Simulation summary

Calculations on Mn9Cu3C2N (#164) with PET-OMat-S (machine-learned potential) yield a shear modulus (Hill average) of 38.77 GPa, a Young's modulus (Hill average) of 99.35 GPa, a highest zone-centre vibration of the computed cell of 680.9 cm⁻¹ and an energy of mixing from Mn3CuN and Mn3CuC in the Pm-3m structure of -2.028 meV/atom. With GFN1-xTB (tight binding), we obtain for In2Ga3AlP6 (Cm) a shear modulus (Hill average) of 33.96 GPa and a Young's modulus (Hill average) of 87.87 GPa. With PET-MAD-S 1.6 (machine-learned potential), we obtain for In4Al2As3N3 (Cm) a shear modulus (Hill average) of 37.48 GPa, a Young's modulus (Hill average) of 99.06 GPa, a highest zone-centre vibration of the computed cell of 667.4 cm⁻¹, an energy of mixing from In2AlN3 and In2AlAs3 in the Cmc21 structure of 137.5 meV/atom, a Poisson's ratio (Hill average) of 0.322 and a Vickers hardness (empirical estimate) of 5.660 GPa. With PET-MAD-S 1.6 (machine-learned potential), we obtain for RhCuAl4 (#97) a shear modulus (Hill average) of 18.33 GPa, a Young's modulus (Hill average) of 52.17 GPa, an elastic constant C11 of 139.7 GPa, an elastic constant C12 of 133.4 GPa, an elastic constant C13 of 82.94 GPa and an elastic constant C33 of 143.3 GPa. Experiment gives Au (Fm-3m) a shear modulus of 27.9 GPa (fcc), a Young's modulus of 78 GPa (293 K), a C11 of 192.44 GPa (single crystal, 296.5 K), a C12 of 163.8 GPa (single crystal) and a C44 of 42.3 GPa (single crystal, 298 K). With EAM (force field), we obtain for fcc Au a shear modulus (Hill average) of 27.53 GPa, a Young's modulus (Hill average) of 78.29 GPa, an elastic constant C11 of 186.5 GPa, an elastic constant C12 of 157.5 GPa and an elastic constant C44 of 42.21 GPa. Calculations on ordered In0.125Ga0.625Al0.25P (#82) with SevenNet-l3i5 (machine-learned potential) yield a shear modulus (Hill average) of 38.71 GPa, a Young's modulus (Hill average) of 98.52 GPa, a highest zone-centre vibration of the computed cell of 404.1 cm⁻¹, an energy of mixing from In3AlP4 and Ga3AlP4 in the I-42m structure of 3.891 meV/atom, a Poisson's ratio (Hill average) of 0.273 and a Vickers hardness (empirical estimate) of 5.845 GPa. With PBE+D3, we obtain for CuAu-type In0.5Ga0.5P a shear modulus (Hill average) of 38.48 GPa, a Young's modulus (Hill average) of 97.35 GPa, an energy of mixing from InP and GaP in the F-43m structure of 23.84 meV/atom, a Poisson's ratio (Hill average) of 0.265, a longitudinal speed of sound in a polycrystal of 5.259 km/s and a transverse speed of sound in a polycrystal of 2.974 km/s. With PET-OMAD-S (machine-learned potential), we obtain for ordered Zr0.5Ti0.5Si (#31) a shear modulus (Hill average) of 93.12 GPa and a Young's modulus (Hill average) of 229.2 GPa. Calculations on SnBiSbTe4 (R3m) with LDA yield a shear modulus (Hill average) of 27.42 GPa, a Young's modulus (Hill average) of 67.72 GPa, an elastic constant C11 of 85.75 GPa, an elastic constant C12 of 20.72 GPa, an elastic constant C13 of 29.82 GPa and an elastic constant C33 of 55.72 GPa. With PET-OMat-S (machine-learned potential), we obtain for Pd6Si2Ge (#174) a shear modulus (Hill average) of 48.91 GPa, a Young's modulus (Hill average) of 133.6 GPa, a highest zone-centre vibration of the computed cell of 346.9 cm⁻¹ and an energy of mixing from Pd2Ge and Pd2Si in the P31m structure of -13.54 meV/atom. With PBEsol, we obtain for Na3AuO (#221) a shear modulus (Hill average) of 21.65 GPa, a Young's modulus (Hill average) of 53.75 GPa, an elastic constant C11 of 69.44 GPa, an elastic constant C12 of 17.18 GPa, an elastic constant C44 of 19.09 GPa and a highest zone-centre vibration of the computed cell of 368.5 cm⁻¹. With MACE-MPA-0 (machine-learned potential), we obtain for BaSrTiNbO6 (#47) a shear modulus (Hill average) of 86.74 GPa, a Young's modulus (Hill average) of 220.7 GPa, a highest zone-centre vibration of the computed cell of 584.8 cm⁻¹, an energy of mixing from Sr2TiNbO6 and Ba2TiNbO6 in the P4/mmm structure of 3.084 meV/atom, a Poisson's ratio (Hill average) of 0.272 and a longitudinal speed of sound in a polycrystal of 6.951 km/s. In the lab, GaSb (F-43m) shows a shear modulus of 35.4 GPa (zincblende, isotropic polycrystal average), a Young's modulus of 76 GPa (cubic, 298 K), a C11 of 88.5 GPa (cubic, 298 K), a C12 of 40.3 GPa (at 298 K, from ultrasonic wave velocities), a C44 of 43.3 GPa (cubic, 298 K) and a Poisson's ratio of 0.3 (sphalerite). Calculations on zinc-blende GaSb (#216) with PBE+D3 (remark: doubtful) yield a shear modulus (Hill average) of 23.71 GPa, a Young's modulus (Hill average) of 61.45 GPa, an elastic constant C11 of 73.80 GPa, an elastic constant C12 of 38.32 GPa, an elastic constant C44 of 28.79 GPa and a Poisson's ratio (Hill average) of 0.296. Calculations on PbSnSSe (#160) with PET-OMAD-S (machine-learned potential) yield a shear modulus (Hill average) of 24.59 GPa, a Young's modulus (Hill average) of 63.82 GPa, an elastic constant C11 of 85.29 GPa, an elastic constant C12 of 29.89 GPa, an elastic constant C13 of 43.98 GPa and an elastic constant C33 of 67.26 GPa. With PET-OMAD-S (machine-learned potential), we obtain for LiLa3Ag4 (#229) a shear modulus (Hill average) of 13.75 GPa, a Young's modulus (Hill average) of 37.79 GPa and a highest zone-centre vibration of the computed cell of 193.9 cm⁻¹. Calculations on Mn2ZnAl (#123) with MACE-MPA-0 (machine-learned potential) yield a shear modulus (Hill average) of 73.24 GPa, a Young's modulus (Hill average) of 185.6 GPa, an elastic constant C11 of 225.0 GPa, an elastic constant C12 of 57.25 GPa, an elastic constant C13 of 113.5 GPa and an elastic constant C33 of 174.7 GPa. Calculations on ordered Ga0.375Al0.625Sb (#8) with PET-OMat-S+D3(BJ) (machine-learned potential) yield a shear modulus (Hill average) of 28.72 GPa, a Young's modulus (Hill average) of 72.61 GPa, a Poisson's ratio (Hill average) of 0.264, a Vickers hardness (empirical estimate) of 4.337 GPa, a longitudinal speed of sound in a polycrystal of 4.360 km/s and a transverse speed of sound in a polycrystal of 2.469 km/s. With PET-OMat-S (machine-learned potential), we obtain for Ca3SiN (Pm-3m) a shear modulus (Hill average) of 39.70 GPa, a Young's modulus (Hill average) of 96.01 GPa, an elastic constant C11 of 110.3 GPa, an elastic constant C12 of 27.37 GPa, an elastic constant C44 of 38.58 GPa and a Poisson's ratio (Hill average) of 0.209. Calculations on CsZnBr3 (#194) with PBEsol yield a shear modulus (Hill average) of 6.51 GPa, a Young's modulus (Hill average) of 17.12 GPa, an elastic constant C11 of 27.43 GPa, an elastic constant C12 of 9.79 GPa, an elastic constant C13 of 5.45 GPa and an elastic constant C33 of 44.27 GPa. Calculations on ordered Ta0.5Nb0.5As0.5P0.5 (#7) with PBE yield a shear modulus (Hill average) of 106.6 GPa, a Young's modulus (Hill average) of 267.8 GPa, a Poisson's ratio (Hill average) of 0.255, a longitudinal speed of sound in a polycrystal of 5.880 km/s, a transverse speed of sound in a polycrystal of 3.370 km/s and an elastic Debye temperature of 435.3 K. Calculations on In3Ga3AsP2Sb3 (#6) with SevenNet-0 (machine-learned potential) yield a shear modulus (Hill average) of 17.12 GPa, a Young's modulus (Hill average) of 45.46 GPa, a highest zone-centre vibration of the computed cell of 301.9 cm⁻¹ and an energy of mixing from InGaAsSb and InGaPSb in the Pm structure of 1.115 meV/atom. Calculations on ordered W0.25Mo0.75 (#12) with MACE-MPA-0 (machine-learned potential) yield a shear modulus (Hill average) of 122.2 GPa, a Young's modulus (Hill average) of 325.8 GPa, a Poisson's ratio (Hill average) of 0.333, a longitudinal speed of sound in a polycrystal of 6.266 km/s, a transverse speed of sound in a polycrystal of 3.137 km/s and an elastic Debye temperature of 417.8 K. Calculations on RhCo (#187) with PET-OMat-S (machine-learned potential) yield a shear modulus (Hill average) of 107.5 GPa, a Young's modulus (Hill average) of 256.8 GPa, an elastic constant C11 of 298.4 GPa, an elastic constant C12 of 63.00 GPa, an elastic constant C13 of 56.06 GPa and an elastic constant C33 of 312.1 GPa. With rev-vdW-DF2, we obtain for LaSnPb2 (P4/mmm) a shear modulus (Hill average) of 19.63 GPa, a Young's modulus (Hill average) of 51.88 GPa, a highest zone-centre vibration of the computed cell of 118.5 cm⁻¹, an energy of mixing from LaPb3 and LaSn3 in the Pm-3m structure of 2.222 meV/atom, a Poisson's ratio (Hill average) of 0.321 and a longitudinal speed of sound in a polycrystal of 2.859 km/s. Calculations on ordered CdS0.4Se0.2Te0.4 (#160) with Stillinger-Weber (force field) yield a shear modulus (Hill average) of 26.94 GPa, a Young's modulus (Hill average) of 68.40 GPa, an elastic constant C11 of 84.17 GPa, an elastic constant C12 of 30.77 GPa, an elastic constant C13 of 30.01 GPa and an elastic constant C33 of 95.90 GPa. With SevenNet-0 (machine-learned potential), we obtain for HfZrTiMoSi8 (#3) a shear modulus (Hill average) of 47.50 GPa, a Young's modulus (Hill average) of 128.7 GPa, a highest zone-centre vibration of the computed cell of 335.1 cm⁻¹ and an energy of mixing from Zr2TiMoSi8 and Hf2TiMoSi8 in the P2 structure of -0.198 meV/atom. Calculations on rock-salt SrS (Fm-3m) with PET-OMAD-S+D3(BJ) (machine-learned potential) yield a shear modulus (Hill average) of 34.55 GPa, a Young's modulus (Hill average) of 86.23 GPa, an elastic constant C11 of 136.4 GPa, an elastic constant C12 of 17.25 GPa, an elastic constant C44 of 23.59 GPa and a Poisson's ratio (Hill average) of 0.248. Calculations on BaSrIn2O5 (#8) with SevenNet-0 (machine-learned potential) yield a shear modulus (Hill average) of 39.88 GPa, a Young's modulus (Hill average) of 105.1 GPa, a highest zone-centre vibration of the computed cell of 594.6 cm⁻¹, an energy of mixing from Ba2In2O5 and Sr2In2O5 in the Ima2 structure of 10.27 meV/atom, a Poisson's ratio (Hill average) of 0.318 and a longitudinal speed of sound in a polycrystal of 5.071 km/s. Calculations on B2 LaMg with PET-MAD-S 1.6 (machine-learned potential) yield a shear modulus (Hill average) of 16.34 GPa, a Young's modulus (Hill average) of 42.13 GPa, an elastic constant C11 of 41.01 GPa, an elastic constant C12 of 29.49 GPa, an elastic constant C44 of 31.74 GPa and a Poisson's ratio (Hill average) of 0.289. With PBEsol, we obtain for ordered ZnSn0.5Si0.5N2 (#7) a shear modulus (Hill average) of 87.33 GPa, a Young's modulus (Hill average) of 224.4 GPa and a Poisson's ratio (Hill average) of 0.285. Calculations on GeSnSi4N8 (Pm) with MACE-MPA-0 (machine-learned potential) yield a shear modulus (Hill average) of 80.66 GPa, a Young's modulus (Hill average) of 208.5 GPa, a highest zone-centre vibration of the computed cell of 976.6 cm⁻¹, an energy of mixing from GeSi5N8 and GeSn5N8 in the Pm structure of 53.51 meV/atom, a Poisson's ratio (Hill average) of 0.292 and a Vickers hardness (empirical estimate) of 12.18 GPa. With PBE, we obtain for GaAlO3 (#155) a shear modulus (Hill average) of 110.9 GPa, a Young's modulus (Hill average) of 283.8 GPa, an elastic constant C11 of 394.9 GPa, an elastic constant C12 of 158.0 GPa, an elastic constant C13 of 112.4 GPa and an elastic constant C33 of 378.5 GPa.